Simulation summary

According to DFT (r2SCAN), Ca substituting for Ga in Ga<sub>2</sub>S<sub>2</sub>Te (space group I4<sub>1</sub>md, no. 109) (6.25% Ca-doped) has a cell parameter a of 7.203 Å, a lattice parameter c of 10.37 Å, a mean dopant–neighbour distance over the 4 closest atoms of 2.794 Å and a change in average atomic volume of 3.151 %.

According to DFT (PBEsol), Sr3PtGa3Ge2 (space group P-62m) has a cell parameter a of 7.171 Å, a lattice parameter c of 4.469 Å, a mass per unit volume of 6.777 g/cc, an average nearest-neighbor distance ⟨d<sub>NN</sub>⟩ of 2.870 Å and a minimum interatomic distance of 2.761 Å.

According to DFT (r2SCAN), Pt<sub>4</sub>Ag (space group C2/m, no. 12) has a cell parameter a of 9.364 Å, a lattice parameter b of 2.769 Å, a lattice parameter c of 6.885 Å, a mass per unit volume of 18.85 g/cc, an average nearest-neighbor distance ⟨d<sub>NN</sub>⟩ of 2.765 Å and a lattice parameter β (conventional cell) of 118.8 deg.

According to DFT (PBEsol), Al substituting for Fe (next to 4 Fe and 8 Mn) in Mn<sub>5</sub>Fe<sub>3</sub> (space group Cmmm, no. 65) (1 out of 12) (remark: doubtful) has a cell parameter a of 7.018 Å, a lattice parameter b of 6.929 Å, a lattice parameter c of 3.485 Å, a mean dopant–neighbour distance over the 12 closest atoms of 2.531 Å and a change in average atomic volume of 1.655 %.

At the DFT (r2SCAN) level, Se substituting for N in MoN<sub>2</sub> (molybdenum dinitride) (space group P-6m2, no. 187) (1 out of 36) shows a cell parameter a of 2.931 Å, a lattice parameter c of 3.914 Å, an average distance from the dopant atom to the nearest neighboring atom of 1.693 Å and a change in average atomic volume of 2.742 %.

At the DFT (r2SCAN) level, HgZn<sub>5</sub>Te<sub>6</sub> (space group P3m1, no. 156) shows a cell parameter a of 4.372 Å and a lattice parameter c of 21.49 Å.

According to DFT (r2SCAN), In substituting for Si in Fe<sub>6</sub>CSi<sub>2</sub> (space group P-62m, no. 189) (1 out of 6) has a cell parameter a of 6.226 Å, a lattice parameter c of 2.920 Å, a mean dopant–neighbour distance over the 9 closest atoms of 2.560 Å and a change in average atomic volume of 4.131 %.

At the DFT (r2SCAN) level, Ni substituting for Au in CaAu<sub>2</sub>Al (space group P6<sub>3</sub>/mmc, no. 194) (6.25% Ni-doped) shows a cell parameter a of 4.433 Å, a lattice parameter c of 9.741 Å, a mean dopant–neighbour distance over the 11 closest atoms of 2.905 Å and a change in average atomic volume of -0.847 %.

At the DFT (r2SCAN) level, Ni substituting for Pd in Zr2PdAu3 (space group P4mm) (1 in 4) shows a cell parameter a of 3.541 Å, a lattice parameter c of 8.692 Å, a mean dopant–neighbour distance over the 10 closest atoms of 2.835 Å and a change in average atomic volume of -0.846 %.

At the DFT (r2SCAN) level, Zn substituting for As in Mn4AlC2As (space group P-6m2) (1 in 4) shows a cell parameter a of 2.913 Å, a lattice parameter c of 12.45 Å, a mean dopant–neighbour distance over the 6 closest atoms of 2.611 Å and a change in average atomic volume of 0.054 %.

At the hybrid DFT (HSE06) level, Sb substituting for Al in MgAl<sub>2</sub>O<sub>4</sub> (magnesium aluminate) (space group I4<sub>1</sub>/amd, no. 141) (1 out of 8) shows a cell parameter a of 5.848 Å, a lattice parameter c of 8.212 Å, a mean dopant–neighbour distance over the 6 closest atoms of 2.216 Å and a change in average atomic volume of 6.449 %.

According to DFT (r2SCAN), Hf substituting for Zr in Zr<sub>2</sub>PdAl (space group P4/mmm, no. 123) (1 out of 16) has a cell parameter a of 3.035 Å, a lattice parameter c of 8.049 Å, a mean dopant–neighbour distance over the 12 closest atoms of 2.962 Å and a change in average atomic volume of -0.156 %.

According to DFT (PBEsol), ZrTiMn4 (space group P-3m1) has a cell parameter a of 4.765 Å, a lattice parameter c of 7.907 Å, a mass per unit volume of 7.665 g/cc, an average nearest-neighbor distance ⟨d<sub>NN</sub>⟩ of 2.483 Å and a minimum interatomic distance of 2.316 Å.

According to DFT (r2SCAN), Sn substituting for As in Cu2AsO4 (space group I41/amd) (1 in 4) has a cell parameter a of 5.680 Å, a lattice parameter c of 9.922 Å, a mean dopant–neighbour distance over the 4 closest atoms of 1.980 Å and a change in average atomic volume of 0.663 %.

At the DFT (PBEsol) level, Cu substituting for Nb in M-gadolinium niobate (25% Cu-doped) shows a cell parameter a of 6.940 Å, a lattice parameter b of 11.01 Å, a lattice parameter c of 5.033 Å, a mean dopant–neighbour distance over the 4 closest atoms of 1.867 Å and a change in average atomic volume of -1.410 %.

At the DFT (r2SCAN) level, Ni substituting for Pt in SrPt<sub>2</sub>Cd<sub>4</sub> (space group P4<sub>2</sub>/mnm, no. 136) (1 out of 8) (remark: doubtful: the k-mesh, or the interpolation on it, may be too coarse) shows a cell parameter a of 8.308 Å and a lattice parameter c of 4.418 Å.

At the DFT (r2SCAN) level, Ag substituting for Ta in C15 TaCr<sub>2</sub> (1 out of 8) shows a cell parameter a of 6.881 Å, a mean dopant–neighbour distance over the 16 closest atoms of 2.873 Å and a change in average atomic volume of -0.530 %.

At the DFT (r2SCAN) level, Zr2Pd4ZnAl (space group P-3m1) shows a cell parameter a of 4.283 Å and a lattice parameter c of 8.565 Å.

At the DFT (r2SCAN) level, LaSO (space group Cmce, no. 64) shows a cell parameter a of 13.25 Å, a lattice parameter b of 5.945 Å, a lattice parameter c of 5.940 Å, a mass per unit volume of 5.308 g/cc, an average nearest-neighbor distance ⟨d<sub>NN</sub>⟩ of 2.289 Å and a minimum interatomic distance of 2.092 Å. As measured, it has a = 13.215, b = 5.943, c = 5.938 Å (diffraction, on the paper's own axes).

At the DFT (r2SCAN) level, K substituting for Sr in SrY<sub>2</sub>Al<sub>9</sub> (space group R-3m, no. 166) (1 out of 4) shows a cell parameter a of 5.654 Å, a lattice parameter c of 26.32 Å, a mean dopant–neighbour distance over the 20 closest atoms of 3.521 Å and a change in average atomic volume of 0.101 %.

At the DFT (r2SCAN) level, AuCu<sub>4</sub>Sn (space group F-43m, no. 216) shows a cell parameter a of 6.973 Å.

According to DFT (r2SCAN), Ti substituting for Hf in HfNi<sub>2</sub>Si<sub>2</sub> (space group P4/nmm, no. 129) (1 out of 8) has a cell parameter a of 3.677 Å, a lattice parameter c of 9.781 Å, a mean dopant–neighbour distance over the 16 closest atoms of 2.934 Å and a change in average atomic volume of -0.468 %.

According to DFT (r2SCAN), Ge substituting for Sb (site 1 of 3) in In<sub>7</sub>AlAs<sub>5</sub>Sb<sub>3</sub> (space group Pm, no. 6) (1 out of 6) has a cell parameter a of 7.620 Å, a lattice parameter b of 4.343 Å, a lattice parameter c of 14.57 Å, a mean dopant–neighbour distance over the 4 closest atoms of 2.573 Å and a change in average atomic volume of -1.504 %.

At the DFT (PBEsol) level, P substituting for S in GdTlS<sub>2</sub> (space group R-3m, no. 166) (25% P-doped) shows a cell parameter a of 4.027 Å, a lattice parameter c of 21.28 Å, a mean dopant–neighbour distance over the 3 closest atoms of 2.798 Å and a change in average atomic volume of -2.569 %.

According to hybrid DFT (HSE06), an atomically thin sheet of LaOAt has a cell parameter a of 4.171 Å and a z<sub>max</sub> − z<sub>min</sub> of the atomic positions of 6.395 Å.

At the DFT (PBEsol) level, EuFe<sub>2</sub>Si<sub>2</sub> (space group I4/mmm, no. 139) (remark: doubtful) shows a cell parameter a of 3.925 Å and a lattice parameter c of 9.766 Å.

At the DFT (r2SCAN) level, Hg substituting for Li in ilmenite-type lithium niobate (1 out of 8) shows a cell parameter a of 5.268 Å, a lattice parameter c of 14.63 Å, a mean dopant–neighbour distance over the 6 closest atoms of 2.449 Å and a change in average atomic volume of 5.189 %.

At the rVV10 level, W<sub>3</sub>VS<sub>5</sub>Se<sub>3</sub> (space group P3m1, no. 156) shows a cell parameter a of 3.264 Å and a lattice parameter c of 25.31 Å.

At the DFT (r2SCAN) level, Ag<sub>3</sub>SeF<sub>2</sub> (space group Immm, no. 71) shows a cell parameter a of 3.445 Å, a lattice parameter b of 5.237 Å, a lattice parameter c of 11.15 Å, a mass per unit volume of 7.276 g/cc, an average nearest-neighbor distance ⟨d<sub>NN</sub>⟩ of 2.415 Å and a minimum interatomic distance of 2.313 Å.

According to DFT (r2SCAN), Si substituting for Ga in Na<sub>3</sub>GaI<sub>4</sub> (space group I4/mmm, no. 139) (1 out of 4) has a cell parameter a of 6.478 Å, a lattice parameter c of 12.94 Å, a mean dopant–neighbour distance over the 6 closest atoms of 3.158 Å and a change in average atomic volume of -1.337 %.

At the hybrid DFT (HSE06) level, As<sub>2</sub>S<sub>5</sub> (arsenic pentasulfide) (space group Fdd2, no. 43) shows a cell parameter a of 11.48 Å and a lattice parameter b of 23.00 Å.

According to DFT (PBEsol), URhGa<sub>5</sub> (space group P4/mmm, no. 123) has a cell parameter a of 4.260 Å and a lattice parameter c of 6.687 Å. When it is measured, a = 4.299, c = 6.8 Å (HoGa5Co type).